Formula	Space group	System	Theory	Remark	Result	experiment
L12 FePd3	Pm-3m	-	MEAM (force field)	-	volume 14.2 Å³/atom	-
Ti<sub>5</sub>CoIn<sub>2</sub>N<sub>2</sub>	I4/mmm, no. 139	-	WC	not the ground state	density of states within about 0.4 eV of the Fermi level 0.955 states/eV per atom; spin polarisation near the Fermi level -10.00 %; largest spin moment on one atom 0.743 μB	-
Mo2SSe3	P-6m2	-	r²SCAN+D3(BJ)	-	lattice constant a 3.267 Å; lattice constant c 25.68 Å	-
hafnium(IV) silicate (HfSiO<sub>4</sub>)	Cmmm, no. 65	(010) surface, t<sub>film</sub> = 13.0 Å	LDA	doubtful: it includes the strain energy of another functional's geometry	surface energy 1.65 J/m2	-
YCuCoP<sub>2</sub>	I-4m2, no. 119	-	LDA	doubtful: it includes the strain energy of another functional's geometry	formation energy -0.89 eV/atom	-
NaAg<sub>2</sub>SbS<sub>4</sub>	I-42m, no. 121	(100) surface, t<sub>film</sub> = 6.1 Å	HSE06@PBE	-	electron affinity 3.52 eV	-
dipotassium tetrabromopalladate (K<sub>2</sub>PdBr<sub>4</sub>)	P4/mmm, no. 123	-	HSE06	-	calculated band gap 2.61 eV	optical gap = 1.82 eV (single crystal, 8 K, optical absorption)
Cd2ZnS2Se	Imm2	-	HSE06@PBE	-	calculated band gap 2.08 eV	-
TaWS<sub>4</sub>	Cm, no. 8	free-standing 2D crystal, 1L	LDA	-	density of states within about 0.2 eV of the Fermi level 0.385 states/eV per atom	-
wurtzite CdS	P63mc	(11-20) surface, 10.3 Å film	HSE06@PBE	-	calculated band gap 2.67 eV	bulk CdS (P63mc): band gap = 2.5 eV
dibarium stannate (Ba<sub>2</sub>SnO<sub>4</sub>)	-	(001)-cut slab, ~13 Å thick	HSE06	-	calculated smallest direct gap 3.780 eV	-
In<sub>3</sub>P<sub>2</sub>As	Imm2, no. 44	(010) surface, t<sub>film</sub> = 18.9 Å	PBEsol	-	electron affinity 4.39 eV	-